Simulation summary

antiferroelectric KCN by B3LYP => incompressibility 15 GPa; vs expt.: KCN (cubic, Fm-3m): bulk modulus 14.3 GPa (single crystal, 298 K, derived from single-crystal elastic constants)
orthorhombic perovskite NdScO3 by MS2 => incompressibility 174 GPa
rutile FeF2 by revPBE+D3 (remark: D3 may have made this false) => incompressibility 94 GPa; vs expt.: bulk modulus 103.7 GPa (298 K, from measured elastic constants)
Ca2CuO3 [No. 71] by revPBE, Reuss's bound, as under hydrostatic pressure => incompressibility 98 GPa
CeVO4 [No. 141] by B3LYP, Reuss's bound, as under hydrostatic pressure => incompressibility 107 GPa; vs expt.: bulk modulus 118.9 GPa (zircon, high-pressure powder XRD)
rhombohedral Sb by vdW-DF3-opt2, Reuss's bound, as under hydrostatic pressure => incompressibility 36 GPa; vs expt.: bulk modulus 39.8 GPa
MnWO4 [P2/c] by r²SCAN, under hydrostatic pressure => incompressibility 137 GPa; vs expt.: bulk modulus 131 GPa (single crystal, high-pressure single-crystal diffraction of Macavei and Schulz)
chalcopyrite-type ZnGeP2 by r²SCAN+D4 => incompressibility 87 GPa; vs expt.: bulk modulus 79 GPa (energy-dispersive x-ray diffraction in a diamond anvil cell)
chalcopyrite ZnSiP2 [I-42d] by OFR2 => incompressibility 92 GPa; vs expt.: bulk modulus 97.5 GPa (powder)
C11b MoSi2 by DFT-PBE => incompressibility 206 GPa; vs expt.: bulk modulus 193.5 GPa (tetragonal, about 96% dense, 6.041 g/cc)
Ni3Sn4 [No. 12] by DFT (r2SCAN) => incompressibility 112 GPa
LaPdBi [F-43m] by SCAN => incompressibility 79 GPa
Ti2CS [P63/mmc] by OFR2 => incompressibility 192 GPa; vs expt.: bulk modulus 191 GPa (powder, synchrotron X-ray diffraction in a diamond anvil cell to 47 GPa)
cyanospinel K2Hg(CN)4 by B3LYP => incompressibility 15 GPa
WB4 [No. 194] by B3LYP, Reuss's bound, as under hydrostatic pressure => incompressibility 284 GPa; vs expt.: WB4 (hexagonal hP10, P63/mmc): bulk modulus 262.5 GPa (single crystal, 295 K, single-crystal X-ray diffraction under pressure to 54 GPa)
Bi4Si3O12 [I-43d] by SCAN => incompressibility 67 GPa